Calculated properties

Compound, Symmetry, System, Theory, Remark, Atomic volume [A^3/atom], observed
Cl, Pbca, at 4 GPa, HSE06+D3, -, 23, "Cl (Cmce) at ambient pressure: volume 28.86 Å³/atom (113 K, diffraction)"
FeMn3Ni3, R3m, -0.8% [0001] uniaxial strain, PET-MAD-S 1.6 (machine-learned potential), -, 10, -
Ba2AuS2Br, R-3m, -, HSE06, -, 38, -
InBiO2, C2/c, -, r2SCAN, -, 17, -
Ca6In2O, Fm-3m, -, r²SCAN+D3(BJ)-ATM, -, 27, -
Ca6As3P, Cm, -, PET-OMAD-S (machine-learned potential), -, 27, -
Ruddlesden-Popper Ba2ZrO4, I4/mmm, +1% uniaxial strain along [001], LDA, -, 16, unstrained Ba2ZrO4 (I4/mmm): volume 17.16 Å³/atom (diffraction)
In4N2PAs, Pmm2, at 4.5 GPa, PET-OMAD-S (machine-learned potential), -, 20, -
Hf2TaWC4, C2/m, -, PBEsol, -, 11, -
Fe2Cu3Ge, P6_3/mmc, -, PBEsol, -, 12, -
Cd2STe, R3m, R3m order with 25% unlike pairs, BEEF-vdW, -, 32, -
La2CrRu3P4, P-4m2, -, MS1, doubtful, 17, -
alumina, P6_3/mmc, -, PBEsol, -, 9, Al2O3 (R-3c): volume 8.48 Å³/atom (diffraction)
La2Sc4As2S, Cm, biaxially strained by -1.6% in the (001) plane, PET-OMat-S (machine-learned potential), -, 24, -
Li2CdGeSe2Te2, Fmm2, -, r2SCAN, -, 28, -
Zr4Li, C2/m, -, PBEsol, -, 21, -